Simulation summary

Task: estimate the r2SCAN result for trigonal Hf4AsN4Te (P-3m1).
Answer: shear modulus μ 65 GPa and elastic modulus 169 GPa

Q: What does r2SCAN give for the (110) surface of ReSi2 (I4/mmm)?
A: The γ_surf is 0.34 J/m².

Q: What does r2SCAN give for tetragonal Zr5O4 (I4/m)?
A: The magnetic moment is 0.00 μB per atom.

Task: estimate the LDA result for tetragonal aluminum tantalate (I41md).
Answer: ρ_calc 7.48 g/cm3 and energy relative to competing phases 46 meV per atom
Experimentally, AlTaO4 (alumotantite, Pbcn) has a density of 7.47 g/cm³.

Task: estimate the r2SCAN result for tetragonal Sc27GeN25 (P4mm).
Answer: ρ_calc 4.28 g/cm3, energy relative to competing phases 35 meV per atom, cohesive energy 6.45 eV/atom and N(E_F) 0.13 per eV per atom

Q: What does r2SCAN+rVV10 give for Al23VTe14S22 (P1)?
A: The incompressibility is 31 GPa.

Q: What does r2SCAN give for the (211) surface of Nb3Ir (Pm-3n)?
A: The E_vac − E_F is 4.00 eV.

Task: estimate the PBEsol result for CaSn3 (Pm-3m).
Answer: shear modulus μ 28 GPa and elastic modulus 72 GPa

Task: estimate the r2SCAN+rVV10 result for NaSbO3·H2O (C2/m).
Answer: shear modulus μ 38 GPa and elastic modulus 96 GPa

Task: estimate the PBEsol result for La3Mg3Ni2Ag (P-62m).
Answer: computed E_gap 0.00 eV

Task: estimate the r2SCAN+rVV10 result for cubic BiCuNi (Fm-3m).
Answer: formation energy from the elements 0.07 eV/atom

Task: estimate the r2SCAN+rVV10 result for β-uranyl hydroxide.
Answer: computed E_gap 2.92 eV

Task: estimate the r2SCAN result for orthorhombic Al5Sc16N12 (Pmma).
Answer: formation energy from the elements -1.69 eV/atom

Task: estimate the r2SCAN result for HoScRe3Os (P63mc) (face: (1 0 0)).
Answer: E_surf of the energetically most favourable (100) termination 1.85 J/m² and WF of the (100) termination with the lowest surface energy 3.09 eV

Q: What does r2SCAN give for Mg2NiF6 (P42/mnm)?
A: The ρ_calc is 3.74 g/cm3, the energy relative to competing phases is 3 meV per atom and the cohesive energy is 4.79 eV/atom.

Task: estimate the r2SCAN result for rhombohedral MgLiB3C3 (R-3c).
Answer: computed E_gap 0.98 eV

Q: What does r2SCAN give for rhombohedral scandium aluminate (R3c)?
A: The formation energy from the elements is -3.53 eV/atom.

Task: estimate the r2SCAN result for orthorhombic Mo7VGe6Si10 (Pmma).
Answer: incompressibility 196 GPa

Task: estimate the r2SCAN result for pyroxene-type GaBiO3.
Answer: ρ_calc 7.79 g/cm3, energy relative to competing phases 16 meV per atom and cohesive energy 4.41 eV/atom

Q: What does r2SCAN give for monoclinic AlPt5Fe3 (C2)?
A: The magnetic moment is 1.17 μB per atom.

Q: What does r2SCAN give for cubic FeAg2O4 (Fd-3m)?
A: The largest atomic magnetic moment is 1.32 Bohr magnetons, the net magnetization is 0.00 T and the energy by which FM order is favored over the best competing order is -10 meV per magnetic atom.

Task: estimate the r2SCAN result for orthorhombic manganese tetraboride (Pnnm).
Answer: cell volume per atom 7.2 Å3/atom
Experiment gives MnB4 (C2/m) a volume of 7.33 Å³/atom (diffraction).

Task: estimate the the study of doping limits (r2SCAN+rVV10, against HSE06's band edges) result for trigonal Cd3TeSe2 (P3m1).
Answer: p-type dopability limit above the valence band edge -0.45 eV and n-type pinning energy below the CBM -0.69 eV

Q: What does r2SCAN give for orthorhombic ZnBi2O5 (Pbca)?
A: The formation energy from the elements is -1.20 eV/atom.

Q: What does r2SCAN+rVV10 give for rhombohedral PbK4I6 (R-3c)?
A: The magnetic moment is 0.00 μB per atom.

Q: What does r2SCAN give for the orthorhombic AlGaK2TeSe3(100) surface (Cmmm)?
A: The γ_surf is 0.16 J/m².

Task: estimate the r2SCAN+rVV10 result for trigonal cadmium hydroxychloride (P-3m1).
Answer: cell volume per atom 15.1 Å3/atom
In the lab, Cd(OH)Cl (P63mc) shows a volume of 14.87 Å³/atom (diffraction).

Task: estimate the r2SCAN result for tetragonal triiron boride (I-4).
Answer: magnetic moment 1.82 μB per atom

Task: estimate the r2SCAN result for trigonal PdCo2O4 (P-3m1) (remark: the magnetic order is undecided).
Answer: largest atomic magnetic moment 0.28 Bohr magnetons, net magnetization 0.00 T, unsigned degree of spin polarisation at E_F 0.00 % and energy by which FM order is favored over the best competing order -4 meV per magnetic atom

Q: What does r2SCAN give for the tetragonal HfNTe(001) surface (P4/nmm)?
A: The γ_surf is 0.04 J/m².

Q: What does r2SCAN give for orthorhombic Sn6PtY2 (Cmmm) (elements: metals)?
A: The lowest E_f (antisite pair) is 1.87 eV.

Task: estimate the r2SCAN result for the orthorhombic OsLaO3(121) surface (Pnma) (remark: perhaps lowered by a distortion).
Answer: γ_surf 1.18 J/m²